Q: What does MS0 give for MgScHf (I4mm)?
A: The volume is 22.9 Å³/atom.

Task: estimate the PBEsol result for Fe<sub>3</sub>Ni (P2/m, #10).
Answer: volume 11.1 Å³/atom

Task: estimate the PBEsol result for ordered Cd<sub>0.2</sub>Hg<sub>0.8</sub>Se<sub>0.4</sub>Te<sub>0.6</sub> (C2/m, #12) (pressurized to 3 GPa).
Answer: volume 24.4 Å³/atom

Q: What does r2SCAN give for AlB2-type chromium diboride (biaxially strained by +1.5% in the (0001) plane) (remark: doubtful)?
A: The volume is 8.0 Å³/atom.
As measured, unstrained CrB2 (P6/mmm) has a volume of 7.82 Å³/atom (diffraction).

Q: What does HSE06 give for Mg<sub>2</sub>GaAl<sub>2</sub> (P2/m, #10)?
A: The volume is 18.8 Å³/atom.

Task: estimate the r2SCAN result for hexagonal magnesium diboride.
Answer: volume 9.5 Å³/atom
Experimentally, it has a volume of 9.68 Å³/atom (diffraction).

Q: What does r2SCAN give for NaInS<sub>2</sub> (I-42d, #122)?
A: The volume is 26.4 Å³/atom.
As measured, NaInS2 (R-3m) has a volume of 20.76 Å³/atom (diffraction).

Task: estimate the BEEF-vdW result for MnIr<sub>2</sub>Ga<sub>4</sub> (R-3m, #166).
Answer: volume 15.7 Å³/atom

Task: estimate the PBEsol result for PZO (PbZrO<sub>3</sub>) (Amm2, #38) (+1.5% strain applied along the [001] axis).
Answer: volume 14.6 Å³/atom
In the lab, unstrained PbZrO3 (Amm2) shows a volume of 14.36 Å³/atom (diffraction).

Q: What does vdW-DF-cx give for Ge<sub>2</sub>PtSe<sub>2</sub>Te<sub>2</sub> (C2/m, #12)?
A: The volume is 25.2 Å³/atom.

Q: What does r2SCAN-L give for PtTi<sub>4</sub>Al<sub>5</sub> (P4/m, #83) (+2.4% strain applied along the [001] axis)?
A: The volume is 15.7 Å³/atom.

Q: What does PET-OMat-S (machine-learned potential) give for YMn₂O₆ (P3̄1m, #162)?
A: The volume is 11.7 Å³/atom.

Task: estimate the PET-MAD-S 1.6+D3(BJ) (machine-learned potential) result for CN<sub>6</sub>O (Pnma, #62) (pressurized to 1 GPa).
Answer: volume 12.3 Å³/atom
As measured, CN6O (Pnma) at ambient pressure has a volume of 13.58 Å³/atom (150 K, diffraction).

Task: estimate the PBEsol result for Ta<sub>4</sub>Nb<sub>3</sub> (P6/mmm, #191).
Answer: volume 18.0 Å³/atom

Q: What does r2SCAN give for bcc silver (pressurized to 10 GPa)?
A: The volume is 16.1 Å³/atom.
Measurements on Ag (Fm-3m) at ambient pressure find a volume of 17.05 Å³/atom (293 K, diffraction).

Task: estimate the PBEsol result for Ta<sub>2</sub>CrZn (P4/mmm, #123).
Answer: volume 15.0 Å³/atom

Q: What does GFN1-xTB (tight binding) give for Mo<sub>2</sub>HfPtSe<sub>8</sub> (P2/m, #10) (pressurized to 2 GPa) (remark: doubtful: it relaxed to a cell whose proportions differ from the given one's by over 8%)?
A: The volume is 20.3 Å³/atom.

Q: What does PBEsol give for anti-CdI2-type CTa<sub>2</sub> (pressurized to 2.5 GPa)?
A: The volume is 13.5 Å³/atom.
As measured, CTa2 (P-3m1) at ambient pressure has a volume of 13.77 Å³/atom (293 K, diffraction).

Q: What does LDA give for MoReS<sub>4</sub> (Pmmn, #59)?
A: The volume is 16.6 Å³/atom.

Task: estimate the HSE06+D3 result for InGa7Se5S3 (P3m1) (at 1.5 GPa).
Answer: volume 23.2 Å³/atom

Q: What does PBEsol give for Cu<sub>2</sub>MnTiS<sub>4</sub> (Fmm2, #42)?
A: The volume is 18.4 Å³/atom.

Q: What does optB88-vdW give for BaSrGe2Se4 (P2/m)?
A: The volume is 28.7 Å³/atom.

Q: What does r2SCAN give for cubic cesium lead chloride?
A: The volume is 36.6 Å³/atom.
In the lab, it shows a volume of 35.22 Å³/atom (diffraction).

Task: estimate the BEEF-vdW result for Ni<sub>4</sub>AuIn (C2/m, #12) (pressurized to 7.5 GPa).
Answer: volume 13.2 Å³/atom

Q: What does LDA give for AlB2-type plutonium diboride (+3% strain applied along the [0001] axis) (remark: not the ground state)?
A: The volume is 10.8 Å³/atom.
Experiment gives unstrained PuB2 (P6/mmm) a volume of 11.57 Å³/atom (diffraction).

Q: What does PBEsol give for V<sub>2</sub>CoNiSi<sub>2</sub> (P-4m2, #115) (biaxially strained by +0.5% in the (001) plane)?
A: The volume is 13.2 Å³/atom.

Task: estimate the r2SCAN result for Fe<sub>3</sub>Al<sub>2</sub>Si (P-3m1, #164) (biaxially strained by -1% in the (0001) plane).
Answer: volume 10.8 Å³/atom

Q: What does GAM give for ZrNi<sub>7</sub> (P-6m2, #187)?
A: The volume is 12.2 Å³/atom.

Task: estimate the PBEsol result for MgLi<sub>2</sub>PbS<sub>4</sub> (I-42m, #121).
Answer: volume 22.3 Å³/atom

Task: estimate the PBEsol result for Fe<sub>5</sub>PbAl<sub>4</sub> (P4/mmm, #123).
Answer: volume 13.0 Å³/atom

Q: What does OFR2 give for ScInPbCl<sub>6</sub> (P312, #149)?
A: The volume is 30.1 Å³/atom.

Task: estimate the r2SCAN+D3(BJ) result for Mo<sub>2</sub>TaVSe<sub>8</sub> (Pmm2, #25).
Answer: volume 20.8 Å³/atom